Relaxed structures from a DFT study of S on O's site in MgAl2O4 (Fd-3m)

They can include metastable forms and reference structures, such as a clean host or a free molecule. Learned potentials proposed many of the starting structures, and made any amorphous part.

A periodic cell (Al24Mg12O47S, charge +3, net moment 1 μB), relaxed in HSE06 with forces of up to 0.17 eV/Å left:
84
Lattice="-8.0847 -4.0424 4.0424 -4.0424 4.0424 8.0847 -4.0424 8.0847 -4.0424" pbc="T T T"
Al -4.042 6.009 -1.962
Al -6.054 8.071 -1.967
O -5.949 6.142 -1.897
O -9.957 3.866 -0.123
O -4.116 6.148 -0.093
O -5.931 7.966 -0.089
Al -8.081 4.05 0.025
Al -6.018 6.062 -0.011
O -3.956 1.886 0.127
Al -2.163 2.035 0.051
O -6.176 4.179 0.136
O -7.968 5.987 0.15
Mg -11.785 4.174 0.343
Mg -7.064 9.091 1.001
Mg -7.057 1.009 1.055
S -10.639 6.002 1.487
O -3.896 0.108 1.905
O -10.212 1.855 1.915
O -2.127 1.92 1.928
O -7.956 4.223 1.927
O -6.073 5.974 1.916
Al -10.091 -0.024 2.036
Al -6.019 4.053 2.013
Al -7.852 6.094 2.012
Al -4.034 2.017 2.063
O -5.936 2.164 2.129
O -4.118 3.92 2.12
O -8.257 7.947 2.106
O -8.158 -0.179 2.198
O -12.249 3.866 2.171
Mg -5.044 -0.984 3.042
Mg -9.149 3.113 2.977
Mg -4.987 7.108 3.024
O -8.283 6.162 3.844
O -5.92 3.984 3.941
O -10.021 7.947 3.869
O -9.928 -0.179 3.969
Al -6.084 2.097 3.995
O -4.153 2.164 3.968
Al -12.101 4.05 4.046
Al -4.014 4.04 3.996
Al -8.099 8.099 4.027
Al -8.067 0.157 4.059
O -6.172 0.22 4.116
O -8.014 2.002 4.113
O -7.987 10.077 4.139
O -10.2 4.223 4.172
O -11.976 5.987 4.158
O -6.196 8.149 4.151
Al -10.115 6.094 4.275
O -7.72 -1.867 4.406
Mg -11.071 1.009 5.07
Mg -7.076 5.091 5.051
Mg -11.126 9.092 5.063
O -6.245 1.969 5.882
O -7.976 8.149 5.93
O -8.011 0.22 5.954
Al -6.095 0.174 6.032
Al -8.131 2.097 6.043
O -11.99 4.179 5.95
Al -10.114 4.053 6.107
O -10.211 5.974 6.054
Al -12.138 6.062 6.108
Al -14.093 8.071 6.071
O -9.997 2.164 6.19
O -8.186 3.985 6.207
O -3.897 4.214 6.157
O -14.024 6.142 6.177
O -12.215 7.967 6.196
O -5.858 6.135 6.269
Mg -5.183 2.979 6.943
Mg -9.084 -0.984 7.082
Mg -9.102 7.108 7.14
O -8.158 2.164 7.973
O -10.007 3.92 8.008
O -12.22 6.148 8.01
Al -10.064 2.017 8.092
Al -8.132 4.04 8.113
Al -14.089 6.009 8.084
O -10.221 0.108 8.23
O -11.999 1.886 8.169
O -5.965 4.215 8.231
O -10.199 1.92 10
Al -12.076 2.035 9.963

A periodic cell (Al24Mg12O47S, charge +2), relaxed in HSE06:
84
Lattice="-8.0847 -4.0424 4.0424 -4.0424 4.0424 8.0847 -4.0424 8.0847 -4.0424" pbc="T T T"
Al -4.057 6.052 -2.01
O -5.965 6.155 -1.879
O -9.933 3.864 -0.155
O -4.094 6.233 -0.116
O -5.959 7.984 -0.081
Al -2.045 2.055 0.007
Al -8.032 4.039 0.008
Al -6.025 6.065 0.005
O -3.926 1.891 0.14
O -6.108 4.169 0.123
O -7.929 5.948 0.144
Mg -11.608 4.542 0.465
Mg -7.098 9.08 1.029
Mg -7.06 1.032 1.084
O -3.927 0.093 1.943
O -10.223 1.906 1.884
O -2.134 1.901 1.929
O -7.844 4.121 1.915
O -6.094 5.977 1.929
Al -10.107 0.005 2.023
Al -2.063 -0.016 2.046
Al -5.987 4.037 2.03
Al -7.928 6.044 2.04
O -8.204 -0.089 2.146
Al -4.017 2.018 2.064
O -12.339 3.894 2.109
S -10.225 5.586 2.09
O -8.278 7.941 2.126
O -5.915 2.129 2.166
O -4.114 3.93 2.162
Mg -9.025 2.991 2.915
Mg -4.973 7.1 3.032
Mg -5.055 -1.026 3.086
O -10.214 4.529 3.474
O -8.237 -1.877 3.913
O -10.021 -0.089 3.94
O -8.221 6.227 3.947
O -10.007 8.055 3.933
Al -6.073 2.05 4.034
O -4.16 2.14 3.982
O -5.932 3.952 3.958
Al -12.192 4.106 3.976
Al -8.052 8.126 4.032
Al -8.108 0.001 4.062
O -7.997 1.929 4.148
Al -4.03 4.043 4.074
O -6.17 8.196 4.119
O -7.971 10.061 4.129
O -6.193 0.086 4.217
O -12.007 6.011 4.235
Al -10.099 6.276 4.277
Mg -11.116 1.035 5.075
Mg -7.079 5.075 5.053
Mg -11.153 9.147 5.09
O -6.233 1.965 5.926
O -11.886 4.134 5.869
O -7.983 8.211 5.926
O -7.992 0.151 5.978
O -10.167 5.916 6.021
Al -6.107 0.163 6.092
Al -8.138 2.055 6.052
O -3.909 4.168 6.057
Al -12.143 6.062 6.094
Al -14.103 8.063 6.06
O -10.014 2.189 6.191
O -8.249 3.966 6.169
O -14.014 6.124 6.167
O -5.973 6.196 6.17
O -12.19 7.954 6.188
Al -10.101 4.059 6.32
Mg -5.128 2.998 7.01
Mg -9.086 -1.02 7.074
Mg -9.032 7.097 7.121
O -8.192 2.158 7.969
O -12.194 6.135 7.975
Al -10.089 1.999 8.149
O -9.987 3.925 8.096
Al -8.06 4.045 8.135
Al -14.108 6.036 8.069
O -10.206 0.103 8.222
O -11.995 1.91 8.226
O -6.138 4.156 8.197
O -10.195 1.896 10.029
Al -12.134 2.057 10.106

A periodic cell (Al24Mg12O47S), relaxed in HSE06 with forces of up to 0.30 eV/Å left:
84
Lattice="-8.0847 -4.0424 4.0424 -4.0424 4.0424 8.0847 -4.0424 8.0847 -4.0424" pbc="T T T"
Al -4.048 6.049 -2.004
Al -6.075 8.069 -1.988
O -5.95 6.155 -1.904
O -9.961 3.88 -0.159
O -4.137 6.165 -0.098
O -5.944 7.963 -0.09
Al -2.039 2.048 -0.014
Al -8.057 4.044 0.008
Al -6.026 6.052 -0.006
O -3.914 1.898 0.123
O -6.129 4.149 0.113
O -7.893 5.95 0.093
Mg -11.513 4.664 0.611
Mg -7.053 1.025 1.029
Mg -7.057 9.097 1.005
O -3.92 0.099 1.931
O -10.224 1.92 1.9
O -2.118 1.906 1.917
O -7.887 4.132 1.909
S -10.194 5.976 1.93
O -6.111 5.957 1.921
Al -4.017 2.018 2.039
Al -6.013 4.038 2.01
Al -7.959 6.064 2.017
O -8.21 -0.09 2.105
O -5.916 2.144 2.123
O -4.117 3.93 2.142
O -8.196 7.998 2.131
O -12.283 3.88 2.163
Mg -9.13 3.105 2.995
Mg -5.064 -1.028 3.089
Mg -5.032 7.079 3.065
O -8.255 -1.875 3.87
O -10.019 -0.091 3.914
O -4.146 2.14 3.947
O -5.928 3.947 3.933
O -8.19 6.192 3.935
O -9.993 7.998 3.929
Al -8.101 0.034 4.023
Al -6.083 2.055 4.006
Al -4.019 4.037 4.05
Al -8.091 8.1 4.032
O -6.196 0.189 4.105
O -8.003 1.963 4.123
Al -12.117 4.043 4.067
O -6.187 8.206 4.143
O -7.977 10.048 4.147
O -10.215 4.133 4.238
O -12.032 5.949 4.232
Al -10.108 6.064 4.165
Mg -7.082 5.047 5.042
Mg -11.097 1.025 5.071
Mg -11.119 9.097 5.067
O -8.021 0.189 5.928
O -6.207 1.954 5.918
O -7.981 8.206 5.938
Al -6.086 0.115 6.041
Al -8.118 2.056 6.043
O -12.011 4.15 5.995
O -3.92 4.158 6
O -10.204 5.956 6.013
Al -14.113 8.069 6.049
Al -10.114 4.037 6.112
Al -12.131 6.052 6.099
O -5.98 6.19 6.144
Al -6.071 8.098 6.053
O -10.002 2.142 6.209
O -8.191 3.948 6.197
O -14.029 6.155 6.173
O -12.214 7.963 6.181
Mg -5.101 2.999 7.024
Mg -9.036 -1.028 7.061
Mg -9.06 7.078 7.092
O -8.177 2.14 7.98
O -9.983 3.93 8.009
O -12.222 6.166 7.988
Al -10.085 2.019 8.108
Al -8.075 4.036 8.105
Al -14.128 6.049 8.076
O -10.194 0.099 8.204
O -12.001 1.899 8.21
O -6.126 4.158 8.205
O -10.208 1.906 10.007
Al -12.139 2.048 10.085

A periodic cell (Al24Mg12O47S, charge +2, net moment 2 μB), relaxed in HSE06 with forces of up to 0.12 eV/Å left:
84
Lattice="-8.0847 -4.0424 4.0424 -4.0424 4.0424 8.0847 -4.0424 8.0847 -4.0424" pbc="T T T"
Al -4.044 6.052 -1.989
Al -6.079 8.084 -1.981
O -5.958 6.166 -1.883
O -9.963 3.905 -0.135
O -4.126 6.179 -0.095
O -5.932 7.975 -0.081
Al -2.043 2.057 -0.005
Al -8.07 4.053 0.021
Al -6.016 6.07 0.007
O -3.913 1.895 0.123
O -6.164 4.175 0.144
O -7.965 5.98 0.17
Mg -11.736 4.445 0.39
Mg -7.048 1.014 1.019
Mg -7.057 9.107 1.007
S -10.343 5.808 1.781
O -3.914 0.101 1.915
O -10.229 1.908 1.896
O -2.124 1.909 1.926
O -7.965 4.206 1.944
O -6.078 5.975 1.935
Al -10.105 0.009 2.02
Al -4.018 2.018 2.04
Al -6.013 4.043 2.031
O -8.197 -0.093 2.115
O -5.937 2.141 2.131
O -4.13 3.921 2.148
Al -7.868 6.104 2.058
O -8.23 7.968 2.124
O -12.26 3.905 2.162
Mg -5.046 -1.017 3.037
Mg -9.109 3.035 3.016
Mg -4.986 7.109 3.068
O -8.232 -1.88 3.893
O -10.01 -0.093 3.927
O -5.94 3.946 3.937
O -8.22 6.194 3.904
O -10 7.968 3.894
Al -8.098 0.005 4.027
Al -6.082 2.048 3.999
O -4.165 2.137 3.959
Al -8.08 8.124 4.044
O -7.987 1.91 4.138
Al -4.026 4.042 4.055
Al -12.104 4.052 4.055
O -6.198 8.21 4.13
O -7.986 10.083 4.138
O -6.172 0.101 4.173
O -10.181 4.206 4.16
O -11.954 5.98 4.16
Al -10.066 6.104 4.256
Mg -7.075 5.062 5.049
Mg -11.106 1.014 5.076
Mg -11.116 9.107 5.067
O -6.226 1.947 5.899
O -7.995 8.209 5.926
O -7.951 0.101 5.953
Al -8.125 2.048 6.043
O -11.98 4.176 5.961
O -10.191 5.974 6.046
Al -14.105 8.083 6.046
Al -6.059 0.171 6.065
Al -10.093 4.042 6.112
O -3.915 4.165 6.053
Al -12.118 6.07 6.109
O -9.993 2.14 6.187
O -8.187 3.947 6.184
O -14.008 6.165 6.167
O -5.971 6.198 6.153
O -12.205 7.976 6.193
Mg -5.147 2.984 6.977
Mg -9.087 -1.017 7.079
Mg -9.057 7.109 7.138
O -8.165 2.137 7.96
O -9.977 3.922 7.995
O -12.219 6.179 8
Al -10.084 2.018 8.105
Al -8.07 4.041 8.097
Al -14.113 6.052 8.08
O -10.209 0.101 8.212
O -12 1.895 8.212
O -6.072 4.164 8.209
O -10.199 1.908 9.999
Al -12.129 2.057 10.083

A periodic cell (Al24Mg12O47S, charge +4), relaxed in DD-RSH-CAM with forces of up to 0.39 eV/Å left:
84
Lattice="-8.0847 -4.0424 4.0424 -4.0424 4.0424 8.0847 -4.0424 8.0847 -4.0424" pbc="T T T"
Al -3.997 5.875 -2.007
O -5.825 6.252 -1.936
O -4.058 6.256 -0.194
O -9.894 3.877 -0.12
O -5.853 8.01 -0.137
Al -8.037 4.072 0.017
Al -5.991 6.097 -0.026
O -3.92 1.87 0.137
Al -2.1 2.039 0.064
Mg -11.716 4.097 0.096
O -6.117 4.218 0.114
O -7.909 6.001 0.127
Mg -7.042 9.109 0.995
Mg -7.036 0.991 1.058
S -11.586 5.842 1.777
O -3.934 0.093 1.925
O -10.214 1.854 1.899
O -7.923 4.231 1.903
O -6.053 6.001 1.886
O -2.19 1.925 1.957
Al -6.002 4.064 2.004
O -12.07 4.314 2.042
Al -7.841 6.079 1.986
Al -2.106 0.043 2.063
Al -4.051 2.027 2.05
O -5.933 2.165 2.13
O -4.124 3.933 2.116
O -8.275 7.923 2.082
O -8.153 -0.191 2.202
Mg -9.126 3.118 2.973
Mg -5.077 -1.022 3.072
Mg -4.981 7.082 3.061
O -8.259 6.161 3.831
O -10.01 7.922 3.833
O -9.954 -0.144 3.945
O -5.914 3.979 3.925
Al -8.095 0.169 4.047
Al -6.083 2.092 3.981
O -4.169 2.154 3.96
Al -4.016 4.028 3.99
Al -8.072 8.057 3.994
O -7.996 1.994 4.102
O -6.192 8.165 4.146
O -6.212 0.128 4.174
Al -12.076 4.081 4.188
O -10.197 4.228 4.18
O -7.974 10.113 4.158
O -8.09 -2.015 4.308
O -11.955 5.98 4.278
Al -10.074 6.083 4.304
Mg -11.081 1.036 5.055
Mg -7.067 5.075 5.051
Mg -11.078 9.117 5.069
O -7.982 0.224 5.937
O -6.244 1.971 5.854
O -7.975 8.115 5.902
Al -6.083 0.215 6.025
Al -8.133 2.094 6.041
O -11.959 4.159 6.016
Al -10.082 4.042 6.139
O -10.17 5.952 6.074
Al -14.041 8.067 6.059
O -9.984 2.156 6.196
O -8.176 3.964 6.212
O -3.897 4.179 6.168
O -13.985 6.146 6.196
Al -12.091 6.072 6.151
O -12.168 7.98 6.203
O -5.858 6.134 6.256
Mg -5.265 2.994 6.956
Mg -9.092 -0.973 7.129
Mg -9.069 7.071 7.163
O -8.148 2.149 7.973
O -9.982 3.901 8.017
O -12.182 6.159 8.02
Al -10.057 2.009 8.103
Al -8.119 4.033 8.121
Al -14.036 6.011 8.085
O -10.227 0.104 8.249
O -11.987 1.863 8.193
O -6.027 4.19 8.263
O -10.209 1.89 10.007
Al -12.078 2.015 9.978
Al -14.108 3.992 10.116

A periodic cell (Al24Mg12O47S, charge +3, net moment 1 μB), relaxed in DD-RSH-CAM with forces of up to 0.23 eV/Å left:
84
Lattice="-8.0847 -4.0424 4.0424 -4.0424 4.0424 8.0847 -4.0424 8.0847 -4.0424" pbc="T T T"
Al -4.043 6.007 -1.96
Al -6.052 8.071 -1.971
O -5.949 6.142 -1.89
O -9.953 3.851 -0.134
O -4.125 6.147 -0.097
O -5.931 7.962 -0.097
Al -2.173 2.034 0.046
Al -8.08 4.048 0.022
Al -6.021 6.059 -0.014
O -3.955 1.88 0.127
O -6.177 4.178 0.136
O -7.962 5.983 0.152
Mg -11.764 4.168 0.364
Mg -7.061 9.092 0.999
Mg -7.058 1.012 1.052
S -10.638 6.021 1.488
O -3.893 0.111 1.898
O -10.211 1.852 1.916
O -2.137 1.923 1.921
O -7.949 4.221 1.919
O -6.076 5.968 1.912
Al -10.09 -0.021 2.036
Al -6.02 4.048 2.006
Al -7.844 6.089 2.01
Al -4.036 2.017 2.061
O -5.934 2.165 2.134
O -4.124 3.916 2.116
O -8.256 7.942 2.111
O -8.159 -0.184 2.202
O -12.26 3.851 2.175
Mg -5.045 -0.981 3.041
Mg -9.144 3.114 2.983
Mg -4.992 7.105 3.021
O -8.287 6.162 3.84
O -5.912 3.979 3.933
O -10.016 7.942 3.871
O -9.924 -0.184 3.968
Al -6.077 2.1 3.997
O -4.151 2.169 3.96
Al -12.105 4.048 4.047
Al -4.012 4.039 3.978
Al -8.098 8.096 4.028
Al -8.069 0.167 4.058
O -6.178 0.235 4.122
O -8.005 2.001 4.121
O -7.979 10.08 4.147
O -10.207 4.221 4.177
O -11.974 5.983 4.164
O -6.199 8.155 4.153
Al -10.116 6.089 4.282
O -7.704 -1.863 4.422
Mg -7.077 5.078 5.05
Mg -11.074 1.012 5.069
Mg -11.127 9.093 5.066
O -8.004 0.234 5.949
O -6.238 1.974 5.889
O -11.99 4.178 5.95
O -7.973 8.155 5.928
Al -6.09 0.186 6.037
Al -8.129 2.1 6.05
Al -10.121 4.048 6.106
O -10.215 5.968 6.05
Al -12.141 6.059 6.106
Al -14.097 8.071 6.074
O -9.992 2.165 6.193
O -8.194 3.979 6.215
O -3.89 4.226 6.164
O -14.017 6.142 6.178
O -12.223 7.962 6.196
O -5.859 6.141 6.267
Mg -5.174 2.993 6.951
Mg -9.085 -0.982 7.082
Mg -9.106 7.104 7.135
O -8.167 2.17 7.975
O -10.011 3.916 8.002
O -12.224 6.148 8.002
Al -10.067 2.016 8.091
Al -8.15 4.04 8.115
Al -14.087 6.008 8.083
O -10.228 0.111 8.233
O -12 1.881 8.171
O -5.957 4.226 8.237
O -10.206 1.923 9.99
Al -12.08 2.035 9.953

A periodic cell (Al24Mg12O47S, charge +2), relaxed in DD-RSH-CAM with forces of up to 0.13 eV/Å left:
84
Lattice="-8.0847 -4.0424 4.0424 -4.0424 4.0424 8.0847 -4.0424 8.0847 -4.0424" pbc="T T T"
Al -4.06 6.051 -2.011
O -5.965 6.158 -1.875
O -9.94 3.854 -0.167
O -4.102 6.233 -0.12
O -5.959 7.979 -0.087
Al -2.047 2.057 0.008
Al -8.033 4.035 0
Al -6.03 6.06 0
O -3.922 1.89 0.144
O -6.111 4.169 0.122
O -7.928 5.941 0.146
Mg -11.588 4.567 0.49
Mg -7.098 9.083 1.024
Mg -7.06 1.031 1.083
O -3.921 0.099 1.942
O -10.225 1.902 1.878
O -2.137 1.902 1.928
O -7.839 4.118 1.903
O -6.102 5.973 1.923
Al -10.108 0.006 2.024
Al -2.064 -0.014 2.043
Al -5.99 4.034 2.027
Al -7.924 6.042 2.038
O -8.207 -0.093 2.149
Al -4.016 2.021 2.062
O -12.348 3.886 2.111
S -10.213 5.581 2.1
O -8.279 7.939 2.129
O -5.913 2.132 2.168
O -4.123 3.929 2.163
Mg -9.015 2.984 2.902
Mg -4.981 7.092 3.034
Mg -5.055 -1.024 3.086
O -10.208 4.536 3.462
O -8.248 -1.876 3.904
O -10.016 -0.091 3.938
O -10.007 8.048 3.932
Al -6.071 2.056 4.033
O -4.162 2.146 3.975
O -5.929 3.95 3.953
Al -12.204 4.099 3.979
O -8.22 6.23 3.95
Al -8.052 8.121 4.033
Al -8.106 0.004 4.06
Al -4.031 4.046 4.07
O -6.175 8.201 4.122
O -7.969 10.05 4.136
O -6.195 0.098 4.221
O -7.991 1.931 4.153
O -12.004 5.999 4.239
Al -10.098 6.277 4.276
Mg -11.115 1.037 5.076
Mg -7.078 5.073 5.059
Mg -11.153 9.146 5.091
O -6.23 1.97 5.928
O -11.88 4.132 5.87
O -7.98 8.216 5.925
O -7.984 0.16 5.974
O -3.908 4.172 6.05
O -10.166 5.909 6.01
Al -6.102 0.18 6.092
Al -8.137 2.058 6.056
Al -12.145 6.06 6.09
Al -14.109 8.061 6.06
O -10.008 2.19 6.202
O -8.254 3.962 6.181
O -14.009 6.123 6.167
O -5.971 6.203 6.173
O -12.198 7.948 6.188
Al -10.102 4.055 6.33
Mg -5.121 3.005 7.019
Mg -9.081 -1.016 7.075
Mg -9.032 7.096 7.121
O -8.197 2.163 7.972
O -12.199 6.135 7.967
O -9.983 3.923 8.094
Al -8.058 4.046 8.141
Al -14.111 6.035 8.065
O -10.211 0.105 8.228
O -11.991 1.908 8.231
Al -10.088 1.996 8.156
O -6.143 4.162 8.202
O -10.198 1.893 10.027
Al -12.135 2.055 10.106

A periodic cell (Al24Mg12O47S, charge +1, net moment 1 μB), relaxed in DD-RSH-CAM:
84
Lattice="-8.0847 -4.0424 4.0424 -4.0424 4.0424 8.0847 -4.0424 8.0847 -4.0424" pbc="T T T"
Al -4.053 6.05 -1.999
Al -6.077 8.076 -1.987
O -5.964 6.16 -1.884
O -9.968 3.882 -0.16
O -4.134 6.176 -0.101
O -5.936 7.967 -0.089
Al -2.044 2.055 -0.017
Al -8.07 4.043 0.022
Al -6.023 6.066 0.003
O -3.91 1.896 0.125
O -6.155 4.178 0.128
O -7.963 5.96 0.174
Mg -11.62 4.571 0.505
Mg -7.052 1.022 1.026
Mg -7.064 9.095 1.008
O -3.911 0.104 1.919
O -10.234 1.916 1.891
O -2.122 1.905 1.917
O -7.895 4.165 1.935
S -10.269 5.929 1.856
O -6.091 5.963 1.927
Al -4.012 2.018 2.039
Al -6.006 4.03 2.02
O -8.213 -0.091 2.109
O -5.915 2.146 2.125
O -4.124 3.922 2.145
Al -7.883 6.063 2.075
O -8.218 7.955 2.134
O -12.284 3.882 2.157
Mg -9.119 3.077 3.005
Mg -5.059 -1.012 3.057
Mg -5.003 7.1 3.066
O -8.266 -1.874 3.858
O -10.016 -0.091 3.911
O -4.153 2.142 3.947
O -5.924 3.938 3.932
O -8.191 6.184 3.933
O -9.99 7.955 3.906
Al -8.104 0.028 4.021
Al -6.082 2.049 4
Al -8.087 8.112 4.037
O -6.191 0.173 4.124
O -7.993 1.944 4.131
Al -12.103 4.043 4.055
Al -4.022 4.039 4.051
O -6.199 8.214 4.134
O -7.983 10.057 4.141
O -10.19 4.165 4.23
O -11.951 5.96 4.162
Al -10.05 6.063 4.242
Mg -11.099 1.022 5.073
Mg -7.065 5.037 5.059
Mg -11.117 9.095 5.06
O -8.001 0.173 5.934
O -6.212 1.939 5.913
O -7.991 8.214 5.925
Al -6.093 0.133 6.032
Al -8.124 2.049 6.043
O -11.996 4.178 5.97
O -3.917 4.165 6.021
O -10.197 5.963 6.034
Al -14.112 8.076 6.047
Al -10.105 4.03 6.118
Al -12.122 6.066 6.102
O -5.981 6.204 6.144
Al -6.071 8.1 6.054
O -10 2.146 6.209
O -8.193 3.938 6.2
O -14.009 6.16 6.161
O -12.213 7.967 6.189
Mg -5.123 2.995 7.002
Mg -9.067 -1.012 7.065
Mg -9.059 7.1 7.122
O -8.177 2.143 7.972
O -9.98 3.922 8.001
O -12.226 6.176 7.99
Al -10.085 2.018 8.112
Al -8.073 4.039 8.103
Al -14.123 6.05 8.072
O -10.206 0.104 8.214
O -11.999 1.896 8.214
O -6.104 4.165 8.208
O -10.208 1.905 10.002
Al -12.141 2.055 10.08

A periodic cell (Al24Mg12O47S), relaxed in DD-RSH-CAM:
84
Lattice="-8.0847 -4.0424 4.0424 -4.0424 4.0424 8.0847 -4.0424 8.0847 -4.0424" pbc="T T T"
Al -4.052 6.05 -2.007
Al -6.076 8.067 -1.993
O -5.95 6.157 -1.901
O -9.97 3.872 -0.168
O -4.142 6.168 -0.103
O -5.94 7.959 -0.097
Al -2.041 2.044 -0.016
Al -8.061 4.042 0.007
Al -6.027 6.05 -0.011
O -3.912 1.897 0.123
O -6.132 4.151 0.116
O -7.886 5.944 0.098
Mg -11.496 4.683 0.629
Mg -7.056 1.024 1.027
Mg -7.053 9.1 1.001
O -3.917 0.104 1.924
O -10.228 1.919 1.896
O -2.12 1.904 1.914
O -7.881 4.135 1.904
S -10.193 5.979 1.932
O -6.119 5.952 1.917
Al -10.112 0.016 2.012
Al -4.014 2.019 2.037
Al -6.015 4.032 2.008
Al -7.952 6.063 2.018
O -8.212 -0.096 2.112
O -5.911 2.144 2.124
O -4.123 3.927 2.142
O -8.188 8.001 2.139
O -12.293 3.872 2.155
Mg -9.125 3.102 2.999
Mg -5.062 -1.026 3.089
Mg -5.034 7.079 3.061
O -8.264 -1.88 3.86
O -10.012 -0.096 3.912
O -4.146 2.146 3.94
O -5.925 3.941 3.927
O -8.185 6.194 3.94
O -9.986 8.001 3.936
Al -8.098 0.034 4.026
Al -6.08 2.056 4.005
Al -4.021 4.038 4.046
Al -8.089 8.098 4.036
O -6.196 0.197 4.114
O -7.996 1.96 4.129
Al -12.118 4.042 4.064
O -6.188 8.211 4.148
O -10.221 4.136 4.243
O -12.027 5.944 4.239
Al -10.107 6.063 4.173
O -7.975 10.042 4.15
Mg -7.076 5.045 5.049
Mg -11.097 1.024 5.068
Mg -11.123 9.1 5.071
O -8.011 0.197 5.929
O -6.204 1.95 5.92
O -7.977 8.211 5.937
Al -6.08 0.124 6.045
Al -8.12 2.056 6.044
O -12.009 4.151 5.992
O -3.92 4.16 5.993
O -10.208 5.952 6.006
Al -14.118 8.067 6.048
Al -10.117 4.033 6.109
Al -12.136 6.05 6.098
O -5.977 6.197 6.147
O -10 2.144 6.214
O -8.198 3.941 6.199
O -14.025 6.157 6.174
O -12.222 7.96 6.184
Mg -5.097 3.003 7.028
Mg -9.036 -1.026 7.062
Mg -9.063 7.08 7.091
O -8.185 2.146 7.978
O -9.982 3.926 8.001
O -12.228 6.167 7.982
Al -10.088 2.018 8.111
Al -8.078 4.038 8.104
Al -14.132 6.049 8.073
O -10.2 0.103 8.208
O -12.002 1.897 8.213
O -6.131 4.159 8.204
O -10.211 1.905 10.005
Al -12.14 2.044 10.084

A periodic cell (Al24Mg12O47S, charge +2, net moment 2 μB), relaxed in DD-RSH-CAM with forces of up to 0.21 eV/Å left:
84
Lattice="-8.0847 -4.0424 4.0424 -4.0424 4.0424 8.0847 -4.0424 8.0847 -4.0424" pbc="T T T"
Al -4.046 6.05 -1.987
Al -6.076 8.082 -1.98
O -5.958 6.164 -1.877
O -9.967 3.891 -0.146
O -4.128 6.18 -0.099
O -5.93 7.974 -0.086
Al -2.041 2.059 -0.007
Al -8.07 4.051 0.018
Al -6.015 6.071 0.005
O -3.907 1.892 0.127
O -6.163 4.179 0.15
O -7.961 5.975 0.173
Mg -11.74 4.439 0.384
Mg -7.049 1.015 1.02
Mg -7.059 9.104 1.007
S -10.346 5.816 1.778
O -3.907 0.105 1.91
O -10.23 1.906 1.894
O -2.128 1.905 1.923
O -7.961 4.21 1.937
O -6.078 5.971 1.933
Al -10.105 0.011 2.02
Al -4.015 2.019 2.04
Al -6.011 4.04 2.031
O -8.199 -0.096 2.119
O -5.934 2.144 2.138
O -4.134 3.919 2.147
Al -7.854 6.102 2.054
O -8.236 7.962 2.128
O -12.271 3.891 2.158
Mg -5.045 -1.015 3.039
Mg -9.105 3.038 3.02
Mg -4.986 7.108 3.068
O -8.241 -1.881 3.884
O -10.006 -0.096 3.925
O -5.937 3.942 3.933
O -8.23 6.195 3.894
O -9.996 7.962 3.888
Al -8.098 0.006 4.027
Al -6.078 2.048 4.002
O -4.165 2.141 3.955
Al -4.027 4.041 4.05
Al -8.08 8.121 4.045
O -7.98 1.909 4.144
Al -12.107 4.051 4.055
O -6.202 8.214 4.132
O -7.982 10.081 4.142
O -6.175 0.106 4.178
O -10.188 4.21 4.164
O -11.951 5.975 4.164
Al -10.07 6.102 4.271
Mg -7.077 5.064 5.047
Mg -11.105 1.015 5.075
Mg -11.117 9.104 5.066
O -7.947 0.106 5.949
O -6.223 1.954 5.902
O -7.993 8.214 5.922
Al -8.123 2.048 6.047
O -11.974 4.179 5.962
O -10.192 5.971 6.047
Al -14.104 8.082 6.049
Al -6.06 0.189 6.064
Al -10.093 4.04 6.114
O -3.912 4.171 6.053
Al -12.121 6.071 6.11
O -9.987 2.143 6.19
O -8.191 3.942 6.187
O -14.002 6.164 6.167
O -5.971 6.204 6.154
O -12.21 7.974 6.195
Mg -5.146 2.988 6.978
Mg -9.085 -1.014 7.08
Mg -9.057 7.108 7.138
O -8.169 2.141 7.96
O -9.977 3.919 7.991
O -12.224 6.18 7.997
Al -10.084 2.019 8.109
Al -8.075 4.041 8.098
Al -14.112 6.051 8.079
O -10.214 0.105 8.218
O -11.997 1.892 8.218
O -6.071 4.171 8.212
O -10.202 1.905 9.996
Al -12.131 2.059 10.083
